DFT results

When a slab cut parallel to the (110) plane of niobium (approx. thickness 9 Å, Mo instead of the outermost Nb) is calculated with PBE, the work function is 4.39 eV.
We ran vdW-DF-C09 on the (11-20) surface of nickeline (nickel arsenide) (P63/mmc, #194) (film 7.2 angstroms in thickness) and found that its work function is 4.85 eV.
We ran PBE on the (110) surface of β-brass (CuZn) (film 8.2 angstroms in thickness) and found that its work function is 4.45 eV.
When the (001) surface of B20 AlPt (film 7.3 angstroms in thickness) is calculated with r²SCAN, the work function is 4.57 eV.
We ran PBE on the (001) surface of Pt2Ni3 (C2/m, #12) (film 12.6 angstroms in thickness) and found that its work function is 4.78 eV.
When the (110) surface of TiIn (P4/mmm, #123) (film 10.5 angstroms in thickness) is calculated with PBE, the work function is 4.08 eV.
We ran PBE on the (101) surface of Zr2Al (I4/mcm, #140) (film 8.5 angstroms in thickness) and found that its work function is 3.65 eV.
We ran PBEsol on the (11-20) surface of Zr2CN (R-3m) (6.5 Å film) and found that its work function is 3.18 eV.
We ran PBEsol on the (10-10) surface of TaN (P-62m) (16.5 Å film) and found that its work function is 4.44 eV. In experiments on TaN (phase not stated), the work function is 4.3 eV (film, approximate, gate metal).
When the (001) surface of MnP-type palladium monogermanide (film 9.5 angstroms in thickness) is calculated with rev-vdW-DF2, the work function is 4.70 eV.
We ran r²SCAN on the (0001) surface of TaCo3 (R-3m, #166) (film 16.4 angstroms in thickness) (remark: doubtful) and found that its work function is 4.88 eV.
We ran PBE on the (001) surface of rocksalt niobium carbide (Fm-3m, #225) (film 9.0 angstroms in thickness) and found that its work function is 3.55 eV. Experiment gives NbC (Fm-3m) a work function of 3.8 eV.
When the (10-10) surface of C14 Laves phase TiFe2 (P63/mmc) (7.9 Å film) is calculated with LDA, the work function is 4.34 eV.
We ran PBE+D3(BJ) on a sheet of TiSnSe4 (C2/m) (2 layers) and found that its work function is 5.73 eV.
We ran PBEsol on the (010) surface of titanium monosilicide (Cmmm, #65) (film 8.3 angstroms in thickness) and found that its work function is 3.64 eV.
We ran PBEsol on the (001) surface of rocksalt hafnium carbide (Fm-3m, #225) (film 9.2 angstroms in thickness) and found that its work function is 4.04 eV. When HfC (Fm-3m) is measured, the work function is 3.4 eV.
When the (0001) surface of hcp cobalt (P63/mmc, #194) (film 18.1 angstroms in thickness) is calculated with PBEsol, the work function is 5.09 eV. In the lab, the (0001) surface of Co (P63/mmc) shows a work function of 5.2 eV (single crystal, (0001) face, angle-resolved photoemission).
When the (11-20) surface of trigonal BaSi2 (P-3m1) (10.2 Å film) is calculated with LDA, the work function is 3.28 eV.
When the (001) surface of GaAl2 (Immm) (13.0 Å film) is calculated with PBE, the work function is 4.20 eV.
We ran PBEsol on the (001) surface of cubic dititanium carbide (film 6.4 angstroms in thickness) and found that its work function is 3.87 eV.
When the (010) surface of Hf2CN (Pmmn) (9.2 Å film) is calculated with r²SCAN, the work function is 2.62 eV.
When the (100) surface of NbMo (Cmmm, #65) (film 9.7 angstroms in thickness) is calculated with PBE, the work function is 3.75 eV.
We ran r²SCAN on the (001) surface of PtSn4 (Ccce) (9.6 Å film) and found that its work function is 4.51 eV. Measurements on PtSn4 (orthorhombic PtSn4, Ccce) find a work function of 4.7 eV (film, (010) face, photoemission secondary electron cut-off).
We ran PBEsol on the (001) surface of Ti2CrN3 (Immm, #71) (film 17.5 angstroms in thickness) and found that its work function is 3.44 eV.